At the an optimally tuned hybrid (PBE-based) level, Y3Si6N11 [P4bm] shows an optimally tuned αSR of 26.1 % and a Wannier spread Ω of the orbital used for tuning of 1.38 Å².
At the r2SCAN+rVV10 level, Na2AgIn3 [Pmm2] shows a V/N of 24 Å³ per atom.
According to DFT-r2SCAN, the (123) surface of Y3Ni2Ga9 [Immm] has a molecular H2 adsorption energy (DFT, r2SCAN) of -0.24 eV.
At the DFT-r2SCAN level, rocksalt rubidium fluoride shows an elastic shear modulus of 14.1 GPa and a Young's modulus of 36.7 GPa. Experimentally, it has a shear modulus of 13 GPa (rocksalt) and a Young's modulus of 33.35 GPa (NaCl structure, polycrystal, 298 K, Voigt-Reuss-Hill average of single-crystal constants, from single-crystal elastic constants).
At the DFT-r2SCAN level, Ag7Zn(P2O7)4 [C2] shows a calculated Eg of 0.7 eV.
According to DFT-r2SCAN, the (100) surface of Sr2IrSi [Pnma] has a workfunction of 1.9 eV.
According to DFT-r2SCAN, Ca11Al14O32 [C2] (remark: no self-trapped carrier was found) has an electron self-trapping energy of 0.00 eV.
At the DFT-PBEsol level, ε-Ag3Sn (100) [Pmmn] shows a workfunction of 4.6 eV.
According to DFT-r2SCAN, the (11-1) surface of BaW2O6 [C2/m] has a H adsorption energy at an anion site of 0.54 eV.
At the DFT-HSE06 level, PdBe8Sn3Si4As16 [I-4] shows a calculated Eg of 0.0 eV.
According to the study of doping limits (r2SCAN, against HSE06's band edges), LiZnPS4 [I-4] has an n-type pinning energy below the CBM of 1.90 eV and a p-type doping limit relative to the valence band maximum of 0.89 eV.
According to DFT-r2SCAN, Ag24RhSb7O32 [P1] has a heat of formation of -0.7 eV/atom.
At the the study of doping limits (r2SCAN+rVV10, against HSE06's band edges) level, BiCuTe2 [P3m1] shows a p-type doping limit relative to the valence band maximum of -0.16 eV, an n-type pinning energy below the CBM of 0.85 eV and a higher of the two doping limits, each measured into the gap from its band edge of 0.85 eV.
At the the study of a defect in HSE06 (with r2SCAN+rVV10's lattice and size correction) level, a sulfur interstitial (S_i) in Ba7Bi4O [C2/m] shows a HSE06 defect acceptor level above the VBM of 0.44 eV and a HSE06 trap depth of the deepest defect level, relative to the nearest band edge of 0.44 eV.
At the DFT-r2SCAN level, thorium dodecaboride [Fm-3m] shows a V/N of 8 Å³ per atom.
At the r2SCAN, against HSE06's band edges level, a substitutional cobalt impurity at the zinc site (Co_Zn) in Zn3BeSe4 [P-43m] shows a donor energy level below the bottom of the conduction band of 2.98 eV, an acceptor level above the VBM of 2.29 eV and a deepest defect energy level (above the VBM or below the CBM, whichever is closer) of 0.70 eV.
According to DFT-r2SCAN, LaMg5Zn2 (100) [Immm] has a workfunction of 3.4 eV.
According to r2SCAN+rVV10, Ba2CuO2Cl [R-3m] has a self-trapped hole level depth of 1.05 eV and an EST (hole) of 0.46 eV.
At the r2SCAN, at 300 K with vibrations level, ZrAgIn2 [P4/mmm] shows a r2SCAN volume at 300 K including vibrational effects of 21.04 Å³ per atom.
According to vdW-DF3-opt2, La2PI2 [P-3m1] has an E_exf of 14.96 meV/Å^2.
At the DFT-r2SCAN level, SrPd6Cu6 [Immm] shows a V/N of 15 Å³ per atom.
According to DFT-r2SCAN, Pr3Si2S8Br [C2/c] has a V/N of 24 Å³ per atom. In experiments on Pr3Si2S8Br (C2/c), the volume is 23.20 Å³/atom (diffraction).
According to DFT-r2SCAN, Li2NiSi [F-43m] has a volumetric mass density of 3.67 g/cm3, an energy above the convex hull of competing phases of 44 meV/atom, an energy of cohesion of 3.46 eV/atom and a DOS(EF) of 0.40 per eV per atom.
At the DFT-r2SCAN level, CsCl-type IrAl (110) (slab: large) shows a ΔE_Cl* (r2SCAN) of -0.914 eV.